the cobalt boride Co2B (I4/mcm) was studied in PBEsol, where its volume equals 8.4 Å^3/atom. In experiments on it, the volume is 8.85 Å³/atom (diffraction).
Within MS1, the erbium vanadium oxide ErVO4 (I41/a) is found to have a volume of 11.8 Å^3/atom. When ErVO4 (I41/amd) is measured, the volume is 13.17 Å³/atom (diffraction).